DFT results

Within PET-OMat-S (machine-learned potential), Al₆As₅P (No. 8) is found to have a mean atomic volume of 23 Å³/atom.
ScInAl₂O₆ (No. 146) was studied in MACE-MPA-0 (machine-learned potential), where its mean atomic volume equals 11 Å³/atom.
When NiAl (Pm-3m) is measured, the volume is 11.96 Å³/atom (diffraction). Within DFT (PBE), B2 NiAl (No. 221) is found to have a mean atomic volume of 12 Å³/atom.
Within SevenNet-0 (machine-learned potential), α-CsReO4 (I41/amd) is found to have a mean atomic volume of 23 Å³/atom.
Within DFT (PBEsol), PbSi₃CGe₃ (No. 8) is found to have a mean atomic volume of 20 Å³/atom.
Cd₄ZnHgTe₆ (No. 6) was studied in PET-OMAD-S (machine-learned potential), where its mean atomic volume equals 33 Å³/atom.
Within r2SCAN+D3(BJ), monoclinic InSe is found to have a mean atomic volume of 27 Å³/atom.
ordered MoSe₁.₄Te₀.₆ (No. 8) was studied in PBE+D3(BJ), where its mean atomic volume equals 21 Å³/atom.
Within MACE-MPA-0 (machine-learned potential), TaNbCo3Ga (P-6m2) is found to have a mean atomic volume of 13 Å³/atom.
Within MACE-MPA-0 (machine-learned potential), AgCu₃O₂ (No. 166) is found to have a mean atomic volume of 15 Å³/atom.
Fe₃W (No. 225) was studied in EAM (force field), where its mean atomic volume equals 12 Å³/atom.
Within DFT (PBEsol), Cd2TeS (P-4m2) is found to have a mean atomic volume of 29 Å³/atom.
Co₂TiSnO₆ (No. 146) was studied in DFT (PBEsol), where its mean atomic volume equals 11 Å³/atom.
Mg3AsSb (Pmm2) was studied in DFT (PBE), where its mean atomic volume equals 27 Å³/atom.
Experimentally, MgCrO4 (Cmcm) has a volume of 11.78 Å³/atom (diffraction). MgCrO₄ (No. 141) was studied in DFT (PBEsol), where its mean atomic volume equals 11 Å³/atom.
CaZn₂Si₂ (No. 44) was studied in SevenNet-0 (machine-learned potential), where its mean atomic volume equals 18 Å³/atom.
When ZrO2 (Fm-3m) is measured, the volume is 10.99 Å³/atom (diffraction). cubic ZrO₂ was studied in DFT (PBEsol), where its mean atomic volume equals 11 Å³/atom.
InGa2Al2As5 (R3m) was studied in DFT (PBEsol), where its mean atomic volume equals 24 Å³/atom.
ZrRe2 (P63/mmc) was studied in PET-MAD-S 1.6 (machine-learned potential), where its mean atomic volume equals 18 Å³/atom.
La₂ScAlO₆ (No. 148) was studied in DFT (PBE), where its mean atomic volume equals 12 Å³/atom.
In the lab, SrCO3 (Pnma) shows a volume of 12.95 Å³/atom (diffraction). calcite-type SrCO₃ was studied in DFT (PBEsol), where its mean atomic volume equals 14 Å³/atom.
Within SevenNet-0 (machine-learned potential), BiTiO₃ (No. 167) (remark: doubtful: it relaxed to a cell whose proportions differ from the given one's by over 8%) is found to have a mean atomic volume of 13 Å³/atom.
In experiments on TiO2 (P42/mnm), the volume is 10.41 Å³/atom (diffraction). columbite TiO₂ was studied in DFT (PBEsol), where its mean atomic volume equals 10 Å³/atom.
ordered Sn₀.₂₅Si₀.₂₅Ge₀.₅ (No. 156) was studied in DFT (LDA), where its mean atomic volume equals 24 Å³/atom.
Experimentally, AgGaSe2 (I-42d) has a volume of 24.42 Å³/atom (diffraction). Within MACE-MPA-0 (machine-learned potential), chalcopyrite AgGaSe2 (I-42d) is found to have a mean atomic volume of 26 Å³/atom.
As measured, PbCrO4 (P21/c) has a volume of 14.62 Å³/atom (diffraction). PbCrO₄ (No. 65) was studied in DFT (PBEsol), where its mean atomic volume equals 12 Å³/atom.
Within PET-MAD-S 1.6 (machine-learned potential), ZrTaNb₄N₆ (No. 8) is found to have a mean atomic volume of 11 Å³/atom.
As measured, CaF2 (Fm-3m) has a volume of 13.59 Å³/atom (diffraction). fluorite CaF₂ was studied in revPBE, where its mean atomic volume equals 14 Å³/atom.
ordered Ge₀.₇₅Si₀.₂₅ (No. 160) was studied in PET-MAD-S 1.6 (machine-learned potential), where its mean atomic volume equals 22 Å³/atom.
In the lab, CaZnF4 (I41/a) shows a volume of 13.00 Å³/atom (diffraction). CaZnF4 (P4/mmm) was studied in revPBE, where its mean atomic volume equals 13 Å³/atom.
Within optB88-vdW, ordered Ta₀.₅Nb₀.₅Mo₀.₅W₀.₅Se₄ (No. 25) is found to have a mean atomic volume of 22 Å³/atom.
ordered Sr₀.₅Ca₀.₅ (No. 51) was studied in PET-OMAD-S (machine-learned potential), where its mean atomic volume equals 46 Å³/atom.